First-principles data

Formula & Symmetry & Case & Functional & Remark & Result & observed \\
\hline
GeSi$_{2}$N$_{4}$ & P2$_{1}$/m & (010) face, 4.5 Å film & revTPSS & - & calculated E$_{g}$^dir 0.940 eV & - \\
Sn2AsI & R-3m & - & DFT-LDA & - & heat of formation -0.3 eV atom⁻¹ & - \\
TiZrHfN$_{3}$ & P3m1 & neutral Zr antisite on the Ti site (ZrTi), 24-atom cell & DFT (PBEsol) & - & density of states N(E) averaged over approximately E$_{F}$ ± 0.4 eV 0.331 states/eV per atom & - \\
SnSi$_{5}$ & Imm2 & (010) face, 5.9 Å film, hydrogen-capped & GLLB-SC & - & calculated band gap E$_{g}$ 1.9 eV & - \\
ordered W$_{0.5}$Mo$_{0.5}$N & P3m1 & (11-20) face, 5.8 Å film & PET-OMAD-S (machine-learned potential) & - & specific surface energy 1.6 J m-2 & - \\
As2PN5 & Cm & - & DFT (PBEsol) & - & bulk modulus 105 GPa & - \\
ordered W$_{0.5}$Mo$_{0.5}$Se$_{2}$ & C2/m & nanosheet, 3 layers & r2SCAN+D3(BJ) & - & ionization energy 5.2 eV & - \\
PtWTa$_{2}$Si$_{3}$Ge & Pm & - & DFT (PBE) & - & density of states N(E) averaged over approximately E$_{F}$ ± 0.4 eV 0.577 states/eV per atom & - \\
MnP-type ZrTe & Pnma & (010) face, 5.6 Å film & DFT (PBEsol) & - & ⟨d$_{NN}$⟩ 2.806 angstrom; geometric slab thickness excluding atomic radii 4.246 angstrom; closest atom–atom distance 2.772 angstrom & - \\
Sn$_{2}$Ni$_{3}$Ag$_{2}$ & C2/m & (001) face, 5.1 Å film & DFT (r2SCAN) & - & workfunction 4.4 eV & - \\
BN & F-43m & (110) face, 12.8 Å film & DFT-LDA & - & specific surface energy 3.5 J m-2 & - \\
quartz (SiO$_{2}$) & P3$_{2}$21 & (0001) face, 9.1 Å film & MACE-MPA-0+D3(BJ) (machine-learned potential) & - & specific surface energy 2.4 J m-2 & SiO2 (quartz, P3121): mean surface energy 0.78 J/m² (powder) \\
In2AlN3 & P3m1 & neutral N vacancy (next to 3 Al and 1 In), 24-atom cell & DFT (PBE) & doubtful & total spin magnetic moment of the cell 0.002 μB; highest spin moment of any atom 0.000 μB & - \\
Pt$_{5}$PdGeSi$_{5}$ & P4mm & neutral Pt vacancy defect (VPt) (site 5 of 5), 48-atom cell & DFT (r2SCAN) & - & mean outward NN displacement Δr around the defect -0.027 angstrom; greatest distance moved by any host atom 0.202 angstrom & - \\
Cs$_{2}$O & Pnnm & (001) face, 6.3 Å film & HSEsol & - & calculated band gap E$_{g}$ 1.1 eV & Cs2O (R-3m): band gap 2.1 eV (n-type, approximate) \\
Ni$_{4}$Pt$_{3}$Mn$_{5}$ & Pm & - & DFT-LDA & not the ground state; doubtful & density of states N(E) averaged over approximately E$_{F}$ ± 0.4 eV 1.314 states/eV per atom; spin polarisation of the electronic states near the Fermi level 5.62 %; highest spin moment of any atom 2.873 μB & - \\
ordered InAl$_{0.5}$Ga$_{0.5}$O$_{3}$ & Cm & - & MACE-MPA-0 (machine-learned potential) & - & arithmetic mean of the Voigt and Reuss shear moduli 58.90 GPa; Young's modulus (Voigt–Reuss–Hill average) 153.8 GPa; frequency of the highest optical mode at Γ in the computed cell 723.0 cm-1; formation energy referenced to the C2/m phases of InAlO$_{3}$ and InGaO$_{3}$ 6.409 meV atom⁻¹; polycrystalline Poisson's ratio ν (Hill average) 0.305; longitudinal sound speed in the polycrystalline material 6.127 km/s & - \\
Pb3Se2Te & I4/mmm & - & DFT (PBEsol) & - & V/N 30 Å³ per atom & - \\
In2GaP3 & I-4m2 & (100) surface, 8.2 Å film & DFT (PBE) & - & specific surface energy 0.6 J m-2 & - \\
Na$_{2}$KSbS$_{4}$ & I-42m & (001) face, 3.9 Å film & DFT (PBEsol) & - & ionization energy 6.2 eV & - \\
PdCo & P-3m1 & (10-10) face, 4.5 Å film & vdW-DF2 & - & net magnetic moment μ 1.1 μB/atom & - \\
zircon-type HfSiO$_{4}$ & - & (110) face, 9.3 Å film & revPBE & - & electron affinity (EA) 3.0 eV & - \\
IrMn$_{3}$ & P6$_{3}$/mmc & (10-10) face, 13.3 Å film & DFT-LDA & doubtful & density of states N(E) averaged over approximately E$_{F}$ ± 0.2 eV 0.977 states/eV per atom & - \\
Sc3Ga2N5 & C2/m & - & PET-OMAD-S (machine-learned potential) & - & V/N 11 Å³ per atom & - \\
ZnP$_{2}$O$_{6}$ & C2/c & (001) face, 9.5 Å film & PW91 & - & electron affinity (EA) 4.7 eV & - \\
zincblende BP & F-43m & (110) face, 20.9 Å film & HSE06@PBE & - & calculated E$_{g}$^dir 2.303 eV & BP (F-43m): smallest direct gap 4.25 eV (film, photo- and electroreflectance) \\
GeSc$_{2}$SeTe$_{3}$ & Imm2 & (010) face, 14.5 Å film & DFT (r2SCAN) & - & ionization energy 4.6 eV & - \\
Al2O3 & R-3 & (11-20) surface, 9.6 Å film & RPBE & - & ionization energy 7.2 eV & - \\
TlSe & I4/mcm & (101) face, 10.3 Å film & hybrid DFT (HSE06) & - & electron affinity (EA) 4.2 eV & - \\
Ge3Si5 & Cmm2 & neutral Si vacancy (site 3 of 3), 32-atom cell & SCAN & - & calculated energy of the lowest unoccupied state relative to the highest occupied state 0.000 eV & - \\
TaMoN2 & P3m1 & - & PET-OMAD-S (machine-learned potential) & - & heat of formation -0.6 eV atom⁻¹ & - \\
ordered Ta$_{0.5}$Nb$_{0.5}$P$_{2}$ & Cm & (010) face, 6.5 Å film & revTPSS & - & workfunction 4.5 eV & - \\